First-principles data

- BAl2As2Sb (space group P3m1): PET-OMat-S (machine-learned potential) atomic volume 22 Å³ per atom
- ordered MoSe1.5Te0.5 (space group P3m1), ordering with P3m1 symmetry, 15% of pairs unlike: PBE+D3(BJ) atomic volume 21 Å³ per atom
- BiTiLaO6 (space group P312): SevenNet-l3i5 (machine-learned potential) atomic volume 15 Å³ per atom
- Pb2ZrTiO6 (lead zirconate titanate 50/50) (space group R3m), under uniaxial strain of -1% in the [0001] direction: DFT-PBEsol atomic volume 13 Å³ per atom
- Ba3P (space group P63/mcm), at 4 GPa: r2SCAN+SOC atomic volume 38 Å³ per atom
- B20 cobalt monosilicide (space group P2_13), +0.5% isotropic strain within the (001) plane: DFT-PBE atomic volume 11 Å³ per atom
- Pb2CdSeTe2 (space group P3m1): PET-MAD-S 1.6 (machine-learned potential) atomic volume 40 Å³ per atom
- beta-silver(I) telluride, -1.5% isotropic strain within the (010) plane: DFT (r2SCAN) atomic volume 23 Å³ per atom [lab value: unstrained Ag2Te (P21/c): volume = 22.56 Å³/atom (297 K, diffraction)]